compound; space group; theory; result; experiment
CeCu2In; Fm-3m; r²SCAN; average volume per atom 19.2 Å³ per atom; volume 19.57 Å³/atom (diffraction)
TlCrSnCl6; P312, no. 149; r²SCAN+U+rVV10; average volume per atom 29.3 Å³ per atom; -
ordered Hf0.5Zr0.5Co; Fm-3m, no. 225; r²SCAN; incompressibility 142 GPa; -
Ag4BrClF2; Pmmn, no. 59; r²SCAN shifted to the HSE06 gap; "calculated energy difference ΔE (absorption onset minus band gap) 1.03 eV; direct-transition absorption onset at α = 10 × 10⁴ cm⁻¹ 3.53 eV; linear absorption coefficient (direct transitions, 589 nm) 0.00 per μm; ideal solar conversion efficiency of a 0.5 micron thick PV cell without phonon-assisted absorption 5.5 %"; -